Q: What does r2SCAN give for monoclinic Hf1 N5 Ti5 (space group Cm)?
A: The ρ_calc is 6.85 g/cm^3, the energy relative to competing phases is 20 meV/atom, the cohesion energy is 6.71 eV/atom and the DOS at the Fermi level is 0.44 per eV per atom.

In the lab, KTaO3 (Pm-3m) shows a volume of 12.69 Å³/atom (298 K, diffraction).
Task: estimate the r2SCAN result for cubic potassium tantalate (space group Pm-3m).
Answer: volume per atom 12.7 Å³ per atom